formula  symmetry  case  theory  remark  E_vac − E_CBM [eV]  measured
trigonal tellurium  P3121, #152  (0001) face, film thickness 6.0 Å  r²SCAN  -  5.54  Te (P3121): electron affinity 4.6 eV
Li2HfF6  P-31m  (11-20) surface, 7.5 Å film  GGA-PBE  -  3.11  -
3C-carborundum  F-43m, #216  (110) face, slab thickness 20.0 Å, H-passivated  GGA-PBEsol  -  3.64  -
AlBN2  R3m, #160  (11-20) face, film thickness 8.6 Å  LDA  -  2.99  -
HfMoN2  P-6m2, #187  (11-20) face, film thickness 4.4 Å  LDA  -  3.41  -
InGaAsSb  P3m1, #156  (11-20) face, film thickness 4.3 Å  vdW-DF-cx  -  3.55  -
AlInN2  R-3m, #166  (11-20) face, film thickness 9.2 Å  r²SCAN  -  4.42  -
Pb4S3Se  R-3m, #166  (10-10) face, film thickness 6.1 Å  GGA-PBEsol  -  4.20  -
monoclinic hafnium(IV) oxide  -  (001) face, film thickness 7.9 Å  PW91  -  2.85  HfO2 (phase not stated): electron affinity 2.5 eV
B4 magnesium monoxide  -  (10-10) face, film thickness 14.3 Å  GGA-PBEsol  -  2.57  MgO (Fm-3m): electron affinity 0.85 eV
Pb5S4Se  Immm  (100) surface, 8.6 Å film  AM05  -  3.36  -
BiSbTe3  -  ultrathin sheet  r²SCAN  -  4.36  -
Ga2Al3As2Sb3  Cm  (010) surface, 6.4 Å film  PW91  -  4.64  -
zincblende zinc monosulfide  -  (110) face, film thickness 7.6 Å  GGA-PBE  -  3.48  electron affinity 3.8 eV ((110) face, photoemission ionisation energy minus band gap)
GeSiO4  Cmmm, #65  (100) face, film thickness 12.3 Å  GGA-PBE  -  5.42  -
cristobalite-like boron arsenate  -  (100) face, film thickness 4.6 Å  GGA-PBE  -  3.63  -
Cs5RbCl6  P-3m1  (10-10) surface, 12.6 Å film  GGA-PBEsol  -  2.08  -
alpha-SnO  P4/nmm  sheet, 3 layers  GGA-PBEsol  -  3.79  SnO (P4/nmm): electron affinity 3.8 eV (printed film about 4 nm thick, UPS)
beta-indium(II) selenide  P63/mmc, #194  ultrathin sheet, layer count 2  LDA  -  4.96  InSe (layered, R3m): electron affinity 4.45 eV (few layers)
MoSeTe  R3m  sheet, 1 layer  LDA  doubtful  4.38  -
Ge2BiSb3Te8  Pm, #6  ultrathin sheet, thickness 1 layer  LDA  doubtful  4.85  -
chalcopyrite copper thiogallate  I-42d, #122  (110) face, film thickness 11.3 Å  GGA-PBEsol  -  4.14  -
ScAlN2  R-3m, #166  (10-10) face, film thickness 5.3 Å  HSE  -  3.40  -
CrBr2Cl  -  sheet  GGA-PBE  -  4.55  -